{"formula": "Ga2AlPSb2", "sg": "P3m1", "case": "+1.5% uniaxial strain along [1-100]", "xc": "DFT-r2SCAN", "cell length a [angstrom]": 4.235, "length of lattice vector c [angstrom]": 10.28, "theoretical density [g/cm3]": 4.632, "mean distance to the closest neighbouring atom [angstrom]": 2.513, "distance from phosphorus to the closest atom in its first coordination shell [angstrom]": 2.360, "longest P bond length in the first coordination shell [angstrom]": 2.545}
{"formula": "Ge₈SiC", "sg": "Imm2", "xc": "DFT-r2SCAN", "cell length a [angstrom]": 3.840, "cell length b [angstrom]": 3.842, "length of lattice vector c [angstrom]": 27.28, "theoretical density [g/cm3]": 5.125, "mean distance to the closest neighbouring atom [angstrom]": 2.333, "distance from carbon to the closest atom in its first coordination shell [angstrom]": 2.187}
{"formula": "Rb₂HfBr₄I₂", "sg": "C2/m", "case": "+2.4% uniaxial strain along [010]", "xc": "DFT-r2SCAN", "cell length a [angstrom]": 13.63, "cell length b [angstrom]": 7.902, "length of lattice vector c [angstrom]": 7.804, "theoretical density [g/cm3]": 4.413, "mean distance to the closest neighbouring atom [angstrom]": 2.899, "distance from iodine to the closest atom in its first coordination shell [angstrom]": 2.868}
{"formula": "Au₂TeS", "sg": "Cmc2₁", "xc": "DFT-PBEsol", "cell length a [angstrom]": 3.865, "length of lattice vector c [angstrom]": 8.062, "theoretical density [g/cm3]": 9.698, "mean distance to the closest neighbouring atom [angstrom]": 2.506, "mean S–neighbor distance (4 nearest neighbors) [angstrom]": 2.559}
{"formula": "Ca₂AlSi₃", "sg": "Imm2", "xc": "DFT-r2SCAN", "cell length a [angstrom]": 4.188, "cell length b [angstrom]": 4.256, "length of lattice vector c [angstrom]": 14.17, "theoretical density [g/cm3]": 2.516, "mean distance to the closest neighbouring atom [angstrom]": 2.607}
{"formula": "SrNiSi3", "sg": "Fmm2", "xc": "DFT-r2SCAN", "cell length a [angstrom]": 5.907, "cell length b [angstrom]": 5.900, "length of lattice vector c [angstrom]": 9.770, "theoretical density [g/cm3]": 4.498, "mean distance to the closest neighbouring atom [angstrom]": 2.490, "mean Ni–neighbor distance (5 nearest neighbors) [angstrom]": 2.335}
{"formula": "Si", "sg": "C2/m", "case": "+1.5% biaxial strain in the (001) plane", "xc": "DFT-r2SCAN", "cell length a [angstrom]": 14.04, "cell length b [angstrom]": 3.906, "length of lattice vector c [angstrom]": 6.276, "theoretical density [g/cm3]": 2.185, "mean distance to the closest neighbouring atom [angstrom]": 2.345, "distance from silicon to the closest atom in its first coordination shell [angstrom]": 2.314, "measured": "unstrained Si (diamond cubic, Fd-3m): density 2329 kg/m³ (298 K)"}
{"formula": "PdAg₂F₆", "sg": "P3̄1m", "xc": "DFT-r2SCAN", "cell length a [angstrom]": 5.489, "length of lattice vector c [angstrom]": 4.889, "theoretical density [g/cm3]": 5.678, "mean distance to the closest neighbouring atom [angstrom]": 2.043}
{"formula": "Sc₃Hf₂AlRh₆", "sg": "Immm", "case": "-1.2% biaxial strain in the (010) plane", "xc": "DFT-r2SCAN", "cell length a [angstrom]": 4.491, "cell length b [angstrom]": 6.453, "length of lattice vector c [angstrom]": 13.45, "theoretical density [g/cm3]": 9.684, "mean distance to the closest neighbouring atom [angstrom]": 2.729, "distance from aluminum to the closest atom in its first coordination shell [angstrom]": 2.747}
{"formula": "AcGaF₆", "sg": "R3̄m", "case": "at 8 GPa", "xc": "DFT-r2SCAN", "cell length a [angstrom]": 6.991, "length of lattice vector c [angstrom]": 6.814, "theoretical density [g/cm3]": 7.094, "mean distance to the closest neighbouring atom [angstrom]": 1.952}
{"formula": "PdAl₄Si", "sg": "I4₁/amd", "xc": "DFT-r2SCAN", "cell length a [angstrom]": 5.949, "length of lattice vector c [angstrom]": 11.78, "theoretical density [g/cm3]": 3.863, "mean distance to the closest neighbouring atom [angstrom]": 2.544}
{"formula": "Lu₂C₃N₆", "sg": "R32", "xc": "DFT-r2SCAN", "cell length a [angstrom]": 6.222, "length of lattice vector c [angstrom]": 14.92, "theoretical density [g/cm3]": 4.679, "mean distance to the closest neighbouring atom [angstrom]": 1.412, "distance from nitrogen to the closest atom in its first coordination shell [angstrom]": 1.221, "longest N bond length in the first coordination shell [angstrom]": 1.221, "measured": "a = 6.273, c = 14.681 Å (293 K, diffraction)"}
{"formula": "COTe", "sg": "R3m", "xc": "HSE06+D3", "remark": "doubtful: two programs disagree under rev-vdW-DF2", "cell length a [angstrom]": 7.054, "length of lattice vector c [angstrom]": 6.308}
{"formula": "Y₂ZrScP₂", "sg": "Immm", "case": "-0.8% biaxial strain in the (001) plane", "xc": "DFT-r2SCAN", "cell length a [angstrom]": 3.987, "cell length b [angstrom]": 4.011, "length of lattice vector c [angstrom]": 15.47, "theoretical density [g/cm3]": 5.045, "mean distance to the closest neighbouring atom [angstrom]": 2.860, "distance from scandium to the closest atom in its first coordination shell [angstrom]": 2.828}
{"formula": "Ni₂PdS₄", "sg": "Cmmm", "case": "at 6 GPa", "xc": "DFT-r2SCAN", "cell length a [angstrom]": 6.516, "cell length b [angstrom]": 9.360, "length of lattice vector c [angstrom]": 3.378, "theoretical density [g/cm3]": 5.674, "mean distance to the closest neighbouring atom [angstrom]": 2.343, "distance from sulfur to the closest atom in its first coordination shell [angstrom]": 2.340}
{"formula": "Ba2TiSnO6", "sg": "Fm-3m", "case": "at 6 GPa", "xc": "DFT-r2SCAN", "cell length a [angstrom]": 8.043, "theoretical density [g/cm3]": 6.857, "mean distance to the closest neighbouring atom [angstrom]": 2.149, "distance from titanium to the closest atom in its first coordination shell [angstrom]": 1.964, "longest Ti bond length in the first coordination shell [angstrom]": 1.964, "volumetric change [%]": -3.240}